Computed values

Crystal, Symmetry, observed, Functional, Volume [Å3/atom]
La11Mn3C18, R-3, "volume 16.83 Å³/atom (295 K, diffraction)", r2SCAN, 16.7
Sr3Te2S, I4/mmm, -, r²SCAN+rVV10, 33.9
Cs2PbNp2Se6, C2/m, -, r²SCAN+rVV10, 35.9
Rb2AgI3, Pnma, volume 41.90 Å³/atom (diffraction), r²SCAN+rVV10, 40.8
Cs2OsO2Br4, I4/mmm, -, r²SCAN+rVV10, 31.3
TiMoC2, R-3m, -, r2SCAN, 10.2
LaCeSe3, Pnma, -, r²SCAN+rVV10, 27.5
ordered Hf0.25Zr0.75As, P3m1, -, r2SCAN, 20.3
BaAl4, I4/mmm, -, r2SCAN, 23.7
LaMoN3, Pm, -, r2SCAN, 13.5
K3PmTb2Te6, C2/m, -, r²SCAN+rVV10, 35.5
Sc4SiSeS2, P2/m, -, r2SCAN, 19.1
Sc4SbTe3, Cmmm, -, r²SCAN+rVV10, 25.2
MnRuAs6, C2/m, -, r2SCAN, 19.6
(NH3OH)Cl, P21/c, volume 9.77 Å³/atom (diffraction), r²SCAN+rVV10, 9.4
La2B4O9, P-1, -, r2SCAN, 10.3
Ta4Nb3Pd, P4/mmm, -, r2SCAN, 17.6
YCuTeS, P21/c, -, r2SCAN, 21.8
Ti3Ni2Si4, C2/m, -, r2SCAN, 13.5
DyCuPb, P63/mmc, -, r2SCAN, 22.4
Ac3SnN, Pm-3m, -, r²SCAN+rVV10, 29.8
Cs3InSe3, C2/m, -, r²SCAN+rVV10, 40.6
Ra2Mg(BO3)2, R-3m, -, r2SCAN, 13.2
Y6Fe2Ge, Immm, -, r2SCAN, 25.4